Simulation summary

With optB86b-vdW, we obtain for rhombohedral InSnBr3 (space group R-3) a volume of 34.4 Å^3/atom.
Calculations on 1T-ZrS2 (space group P-3m1) with r2SCAN yield a theoretical density of 3.59 g/cm³, an energy above the convex hull of competing phases of -62 meV atom⁻¹ and an E_coh per atom of 5.66 eV/atom. As measured, ZrS2 (P-3m1) has a density of 3.87 g/cm³ (hexagonal) and a cohesive energy of 5.98 eV per atom (heats of formation).
With PBEsol, we obtain for gamma-TiCu (space group P4/nmm) a volume of 13.8 Å^3/atom. Measurements on TiCu (P4/nmm) find a volume of 14.22 Å³/atom (diffraction).
With time-dependent LDA, we obtain for alpha-rhombohedral B a main EELS peak energy (TDDFT) of 25.0 eV.
With PBEsol, we obtain for tetragonal CaNi2P2 (space group I4/mmm) a theoretical density of 5.28 g/cm³ and a DOS at the Fermi level of 0.41 per eV per atom.
With PBEsol, we obtain for tetragonal LaAu2Al2 (space group I4/mmm) a net spin moment of 0.00 μ_B/atom.
With HSE06, we obtain for monoclinic SnOF2 (space group C2/c) a calculated Eg^dir of 3.98 eV.
With r2SCAN, we obtain for tetragonal MgH2 (space group I41/amd) a theoretical density of 1.30 g/cm³, an energy above the convex hull of competing phases of 33 meV atom⁻¹ and an E_coh per atom of 2.36 eV/atom. When MgH2 (P42/mnm) is measured, the density is 1.45 g/cm³ and the cohesive energy is 658.3 kJ/mol (298.15 K, atomisation enthalpy at 298 K).